## trigonal In5AlP4As2 [P3m1], +0.8% biaxial strain in the (0001) plane
PBEsol+SOC results
theoretical band gap: 0.28 eV

## monoclinic PbGe2 [Cm]
HSE06 results
theoretical band gap: 0.00 eV

## monoclinic InGaPAs [Pm]
WC results
theoretical band gap: 0.20 eV

## monoclinic Ba3In2As2P2 [C2]
HSE06 results
theoretical band gap: 1.60 eV

## 4H-SiC
B1WC results
theoretical band gap: 3.22 eV
observed: band gap 3.23 eV (4H, 300 K)

## orthorhombic Mg4NiRh [Cmmm], -3% biaxial strain in the (010) plane
HISS results
theoretical band gap: 0.00 eV

## Mo2Co2PtNi [P4/mmm]
PBEsol results
theoretical band gap: 0.00 eV

## rhombohedral CdZn4S2Te3 [R3m], +0.8% biaxial strain in the (10-10) plane
HSE06 results
theoretical band gap: 1.26 eV

## rhombohedral ScBi3S6 [R-3]
GW (G0W0@HSE06) results
theoretical band gap: 2.62 eV

## triclinic Ag2GaBSSe3 [P1], +2% biaxial strain in the (001) plane, other dimensions held
HSE06 results
theoretical band gap: 2.01 eV

## tetragonal Cu2GaAlSe4 [I-4], +3.6% shear strain between [110] and [001]
DD-r2SCANH results
theoretical band gap: 1.78 eV
observed: unstrained CuAl0.5Ga0.5Se2 (alloy): band gap 2.21 eV (single crystal, 10 K, from A exciton series, wavelength-modulated reflectivity)

## hexagonal CsCdSb [P6_3/mmc]
HSE06 results
theoretical band gap: 0.63 eV

## MgZnO2 [P-4m2]
PBEsol+D3(BJ) results
theoretical band gap: 1.67 eV
observed: MgZnO2 (alloy, P63mc): band gap 4.5 eV (film)

## tetragonal Mg2AgGaTe4 [I-42m], +4.5% uniaxial strain along [001]
HSE06 results
theoretical band gap: 2.06 eV

## monoclinic Ba2Ca2SiGeSe8 [Pm]
HSE06 results
theoretical band gap: 2.60 eV

## r-BN [R3m]
GAM results
theoretical band gap: 4.48 eV
observed: optical gap 5.95 eV (3-layer polytype, 8 K, micro-photoluminescence)